First-principles data

## ScTe (scandium monotelluride) (#225)
LDA results
density of states within about 0.2 eV of the Fermi energy: 0.689 states/eV per atom
mean Fermi velocity ⟨v_F⟩: 5.975 10⁵ m/s

## ZrTe2, sheet
PBE results
density of states within about 0.2 eV of the Fermi energy: 0.299 states/eV per atom
average two-dimensional elastic modulus E_2D: 39.92 N/m

## Sb2SSeTe, nanosheet, under an in-plane biaxial strain of +4.5%
HSE06@PBE results
calculated energy gap: 0.95 eV

## MoAsF (R3m), +2.25% uniaxial strain along [1-100], other dimensions held
MACE-MPA-0+D3(BJ) (machine-learned potential) results
energy relative to the unstrained structure: 1.666 meV per atom
axial stress under uniaxial loading (tensile positive): 1.127 GPa

## ordered Hf0.5Ti0.5S2 (#59)
PBE results
CBM effective mass: 1.37 m₀

## Al2SeS (P-6m2), +4.5% biaxial strain in the (0001) plane, other dimensions held
LDA results
remark: doubtful
CBM effective mass: 0.66 m₀

## MoSeTe (#6)
PBEsol results
remark: doubtful: it includes the strain energy of another functional's geometry
E_f: -0.38 eV atom⁻¹

## ordered CdS0.5Se0.5 (#160)
SevenNet-l3i5+D3(BJ) (machine-learned potential) results
minimum optical phonon frequency ω_min at the Γ point (imaginary modes negative): 33.29 cm^-1

## 2H delafossite copper(I) aluminate
HSE06 results
calculated E_g^dir: 3.945 eV

## NbBiSr2O6 (#123)
r2SCAN results
ρ: 6.267 g/cm^3
average nearest-neighbor distance ⟨d_NN⟩: 2.228 angstrom
a: 4.242 angstrom
c: 8.439 angstrom
Bi-site bond length averaged over the 6 nearest neighbours: 2.182 angstrom

## SiSe2 (I-42d), on the lattice of SiS2
PBEsol results
average nearest-neighbor distance ⟨d_NN⟩: 2.264 angstrom
Se-site bond length averaged over the 2 nearest neighbours: 2.264 angstrom

## Au3Co3Fe2 (#99)
r2SCAN results
density of states within about 0.2 eV of the Fermi energy: 0.607 states/eV per atom
spin polarisation of the electronic states near the Fermi level: -62.39 %
largest local spin magnetic moment μ_spin: 3.243 μB

## A15 Mo3Ge (Pm-3n), on the lattice of Mo3Si
PBE results
calculated energy gap: 0.00 eV
expt.: unstrained Mo3Ge (Pm-3n): band gap = 0 eV (a metal, no gap)

## CuAu-ordered copper indium ditelluride
rev-vdW-DF2 results
calculated energy gap: 0.00 eV
expt.: CuInTe2 (chalcopyrite, I-42d): band gap = 0.95 eV (298 K)

## AlGa2AsSb2 (#44)
PBE results
atomic volume: 27.9 Å³ per atom

## TiSiC2 (#186)
PET-OMat-S (machine-learned potential) results
bulk modulus B_0: 180 GPa